r2SCAN gives Cr2FeGeN (#25) a maximum local spin magnetic moment μ_spin within a sphere of 2.51 μ_B.
r2SCAN predicts that Co2InIr2ZnZr2 (#115) has a maximum local spin magnetic moment μ_spin within a sphere of 1.46 μ_B, an average spin splitting in the highest 1 eV of occupied states of 0.053 eV, a mean spin-splitting energy over the first 1 eV of the unoccupied bands of 0.11 eV, a largest transport spin polarization of 7 % and an energy change from the most favourable altermagnetic order to the most favourable competing order of 1.6 meV per magnetic atom.
r2SCAN predicts that AgCrSe2 (R-3m) has a maximum local spin magnetic moment μ_spin within a sphere of 3.01 μ_B. In experiments on AgCrSe2 (hexagonal delafossite-type, polar R3m), the ordered moment is 2.53 μB (for Cr, 1.5 K, neutron powder diffraction).
r2SCAN+U gives C2CuO6Rb2 (#43) a maximum local spin magnetic moment μ_spin within a sphere of 0.69 μ_B, an average spin splitting in the highest 1 eV of occupied states of 0.018 eV, a mean spin-splitting energy over the first 1 eV of the unoccupied bands of 0.001 eV and an energy change from the most favourable altermagnetic order to the most favourable competing order of 0.0 meV per magnetic atom.
r2SCAN predicts that NiPt3Cu2 (P4/mmm) has a maximum local spin magnetic moment μ_spin within a sphere of 1.08 μ_B.
r2SCAN+U predicts that Cs2U3WO12 (C2/m) has a maximum local spin magnetic moment μ_spin within a sphere of 0.90 μ_B and an energy change from the most favourable altermagnetic order to the most favourable competing order of -0.3 meV per magnetic atom.
r2SCAN predicts that HgRhPuO6 (P-31c) has a maximum local spin magnetic moment μ_spin within a sphere of 1.41 μ_B.
r2SCAN gives FePd9Te2 (#123) a maximum local spin magnetic moment μ_spin within a sphere of 3.59 μ_B.
r2SCAN+U+rVV10 gives CdCl6Mn2 (#162) a maximum local spin magnetic moment μ_spin within a sphere of 4.51 μ_B.
r2SCAN predicts that MnV4S8 (C2/m) has a maximum local spin magnetic moment μ_spin within a sphere of 4.09 μ_B.
r2SCAN gives B2CoTa2 (#127) a maximum local spin magnetic moment μ_spin within a sphere of 1.62 μ_B and an energy change from the most favourable altermagnetic order to the most favourable competing order of -31 meV per magnetic atom.
r2SCAN predicts that Sc4TiGa5 (P4/mmm) has a maximum local spin magnetic moment μ_spin within a sphere of 0.85 μ_B.
r2SCAN predicts that As3Cr4 (#8) has a maximum local spin magnetic moment μ_spin within a sphere of 3.30 μ_B.
r2SCAN gives Fe3Ir2Pt (#123) a maximum local spin magnetic moment μ_spin within a sphere of 3.29 μ_B.
r2SCAN gives CuMn2Pd6 (#136) a maximum local spin magnetic moment μ_spin within a sphere of 4.14 μ_B, an average spin splitting in the highest 1 eV of occupied states of 0.030 eV, a mean spin-splitting energy over the first 1 eV of the unoccupied bands of 0.065 eV, a largest transport spin polarization of 10 % and an energy change from the most favourable altermagnetic order to the most favourable competing order of 3.4 meV per magnetic atom.
r2SCAN+U predicts that Tl3Cd2MnF9 (P-3m1) has a maximum local spin magnetic moment μ_spin within a sphere of 4.24 μ_B.
r2SCAN gives K2Ni2NpS4 (#12) a maximum local spin magnetic moment μ_spin within a sphere of 3.05 μ_B.
r2SCAN predicts that VMn2Pd6 (Fmmm) has a maximum local spin magnetic moment μ_spin within a sphere of 3.99 μ_B.
r2SCAN gives Hg2O6PdPu (#12) a maximum local spin magnetic moment μ_spin within a sphere of 2.00 μ_B.
r2SCAN predicts that AuO6Sb2 (#136) has a maximum local spin magnetic moment μ_spin within a sphere of 0.45 μ_B.
r2SCAN predicts that YFe2GeC (Cmcm) has a maximum local spin magnetic moment μ_spin within a sphere of 1.99 μ_B and an energy change from the most favourable altermagnetic order to the most favourable competing order of -182 meV per magnetic atom.
r2SCAN predicts that Na3Mg2NpSe6 (C2/m) has a maximum local spin magnetic moment μ_spin within a sphere of 2.65 μ_B.
r2SCAN+rVV10 gives Ba2LaNpS6 (#14) a maximum local spin magnetic moment μ_spin within a sphere of 2.32 μ_B and an energy change from the most favourable altermagnetic order to the most favourable competing order of -4.9 meV per magnetic atom.
r2SCAN predicts that Co4Ir3 (#71) has a maximum local spin magnetic moment μ_spin within a sphere of 2.06 μ_B.